With r²SCAN, we obtain for BiInO4 in Cmmm a K0 of 157 GPa. With r2SCAN+rVV10, we obtain for NaHoCl4 in P2/c a K0 of 25 GPa. Calculations on B2Co5Si in I4/mcm with r²SCAN yield a K0 of 247 GPa. Calculations on BaO8P2Si in C2/m with r²SCAN yield a K0 of 90 GPa. With r²SCAN, we obtain for CeGa2H2 in P-3m1 a K0 of 72 GPa. With r²SCAN, we obtain for Sc6Se5 in C2/m a K0 of 78 GPa. Calculations on GaGeNSr2 in P2_1/m with r²SCAN yield a K0 of 53 GPa. With r²SCAN, we obtain for MoV3W in C2/m a K0 of 232 GPa. With r²SCAN, we obtain for H3NiY in Cmcm a K0 of 105 GPa. With r2SCAN+rVV10, we obtain for AgAl3As2Te2 in P-4m2 a K0 of 62 GPa. Calculations on FeAl3Si2 in Pbcn with r²SCAN yield a K0 of 126 GPa. With r²SCAN, we obtain for Gd3Ni8Sn4 in P6_3mc a K0 of 119 GPa. As measured, GeMn3 (P63/mmc) has a bulk modulus of 65.9 GPa (hexagonal kagome, antiferromagnetic, single crystal, 300 K, resonant ultrasound spectroscopy). Calculations on D019 GeMn3 with r²SCAN yield a K0 of 70 GPa. With r²SCAN, we obtain for NiPTa in P-62m a K0 of 235 GPa. Calculations on InS4Sb in P2/m with r²SCAN yield a K0 of 24 GPa. Measurements on N4Si3 (P63/m) find a bulk modulus of 236 GPa (β). With r2SCAN+rVV10, we obtain for β-N4Si3 in P6_3/m a K0 of 257 GPa. Calculations on Rb3ZnH5 in I4/mcm with r²SCAN yield a K0 of 16 GPa. With r2SCAN+rVV10, we obtain for O9Sr3Y4 in R32 a K0 of 121 GPa. Calculations on LaNiO2(O2) in P21/c with r²SCAN yield a K0 of 108 GPa. With r²SCAN, we obtain for AgBC4N4 in P-43m a K0 of 37 GPa. With r²SCAN, we obtain for T2-Al2C2Mg a K0 of 144 GPa. Calculations on AlScTe3 in Cmc2_1 with r2SCAN+rVV10 yield a K0 of 28 GPa. With r²SCAN, we obtain for baddeleyite-type FOSc a K0 of 156 GPa. With r²SCAN, we obtain for CrMnSb2 in P-3m1 a K0 of 67 GPa.